First-principles data

| Formula | Space group | lab value | Method | Result |
|---|---|---|---|---|
| FrIBrCl | R3m | - | r²SCAN | lattice constant a 6.579 Å; lattice constant c 12.79 Å; density 4.836 g/cm³; mean distance to the nearest neighbour 2.890 Å; mean distance from I to its 2 nearest neighbours 2.641 Å |
| Rb2NaAgTiSe4 | C222 | - | r²SCAN | lattice constant a 6.832 Å; lattice constant b 13.72 Å; lattice constant c 6.075 Å; density 3.880 g/cm³; mean distance to the nearest neighbour 2.751 Å; shortest distance from Se to its first shell of neighbours 2.415 Å |
| chalcopyrite lithium gallium ditelluride | - | a = 6.338, c = 11.701 Å (chalcopyrite, 300 K, powder XRD) | GGA-PBEsol | lattice constant a 6.319 Å; lattice constant c 11.76 Å; density 4.693 g/cm³; mean distance to the nearest neighbour 2.649 Å; mean distance from Li to its 4 nearest neighbours 2.728 Å |
| InPS2Se2 | C2 | - | r²SCAN | lattice constant a 8.320 Å; lattice constant b 9.285 Å; lattice constant c 5.817 Å; density 3.772 g/cm³; mean distance to the nearest neighbour 2.183 Å; β of the conventional cell 133.9 ° |